Compound & Space group & System & Functional & Remark & Volume [Å³/atom] & experiment \\
\hline
Ru3Ni2 & Immm & - & DFT (PBE) & - & 12.8 & - \\
Mg2ZnO3 & P-6m2 & - & r2SCAN meta-GGA & - & 11.1 & - \\
In2PAs & P-4m2 & +2% biaxial strain in the (001) plane & PET-OMAD-S (machine-learned potential) & - & 27.2 & - \\
BaSr2V3O9 & C2221 & - & PBE+U & - & 12.8 & - \\
NiCu3 & Fm-3m & - & DFT (PBE) & - & 11.7 & - \\
BaFe2S4 & P6322 & +1% strain applied along the [11-20] axis & PET-OMat-S (machine-learned potential) & - & 24.4 & - \\
ZrCr2Nb2N5 & Imm2 & - & DFT (PBE) & not the ground state & 10.4 & - \\
beta-quartz GeO2 & P6222 & - & MS2 & - & 16.9 & GeO2 (P42/mnm): volume 9.26 Å³/atom (diffraction) \\